Calculated properties

When rock-salt niobium(IV) carbide is calculated with OFR2, the energy of formation is -0.68 eV per atom. As measured, it has a formation enthalpy of -33.7 kcal/mol (cubic face-centered).
We ran revPBE on CsCl-type TiCo and found that its elastic constant C33 is 249 GPa, its elastic constant C44 is 68.2 GPa and its elastic constant C66 is 68.2 GPa. When it is measured, the C44 is 68 GPa (rectangular parallelepiped resonance).
We ran HSE06, corrected for spin-orbit coupling on CdI2-type cobalt diiodide and found that its energy of formation is -0.59 eV per atom. Measurements on it find a formation enthalpy of -22.2 kcal/mol (298 K).
We ran BLYP on Tl3PS4 (thallium tetrathiophosphate) (No. 62) (remark: it relaxed far from the starting structure) and found that its lattice constant a is 9.781 Å, its lattice constant b is 11.824 Å and its lattice constant c is 9.550 Å. When it is measured, a = 8.733, b = 10.849, c = 8.959 Å (diffraction, on the paper's own axes).
When L12 ErPt3 is calculated with vdW-DF2, the lattice constant a is 4.239 Å. In the lab, ErPt3 (Pm-3m) shows a = 4.052 Å (diffraction).
When TlCuSe2 (No. 122) (on the r2SCAN structure) is calculated with HSE06 with spin-orbit coupling, the theoretical band gap is 0.00 eV.
When PbSiO3 (lead metasilicate) (No. 13) is calculated with BLYP, the lattice constant a is 11.573 Å, the lattice constant b is 7.295 Å, the lattice constant c is 13.457 Å and the cell angle β is 119.58 degrees. In experiments on PbSiO3 (P2/c), a = 11.195, b = 7.037 Å (single crystal, single-crystal X-ray diffraction, on the paper's own axes).
We ran revPBE on magnetite (ferrosoferric oxide) (remark: without LO-TO splitting) and found that its top optical phonon is 586 cm⁻¹. As measured, it has a highest zone-centre phonon of 664.9 cm⁻¹ (inverse spinel, A1g Raman mode, Raman spectroscopy).
We ran r²SCAN+D4 on tetragonal Na3PS4 (P-421c) and found that its volume is 20.9 Å³ per atom. Experiment gives Na3PS4 (P-421c) a volume of 21.44 Å³/atom (300 K, diffraction).
When Fe2MnSi (No. 225) is calculated with vdW-DF-cx, the lattice constant a is 5.536 Å. In experiments on it, a = 5.664 Å (L2_1 full Heusler, 300 K, powder XRD).
When marcasite-type OsAs2 is calculated with revPBE+D3, the lattice constant a is 5.409 Å, the lattice constant b is 6.176 Å and the lattice constant c is 2.987 Å. Experimentally, it has a = 5.412, b = 6.19, c = 3.013 Å (on the paper's own axes).
When monoclinic indium tantalate is calculated with MS2, the volume is 12.1 Å³ per atom. Experiment gives InTaO4 (P2/c) a volume of 11.98 Å³/atom (diffraction).
We ran BLYP on LiCuVO4 (Imma) (remark: it relaxed far from the starting structure) and found that its volume is 12.7 Å³ per atom. In experiments on LiCuVO4 (Imma), the volume is 10.26 Å³/atom (diffraction).
When Na3As-type sodium antimonide is calculated with r²SCAN+rVV10, the energy of formation is -0.56 eV per atom. As measured, it has a formation enthalpy of -227 kJ/mol (hexagonal, 298 K).
When α-indium(I) chloride is calculated with HSE06+D3, the lattice constant a is 12.128 Å. Measurements on it find a = 12.368 Å (cubic).
We ran DFT (PBEsol) on tetragonal europium vanadate (No. 141) and found that its spin moment of Eu is 5.97 μB.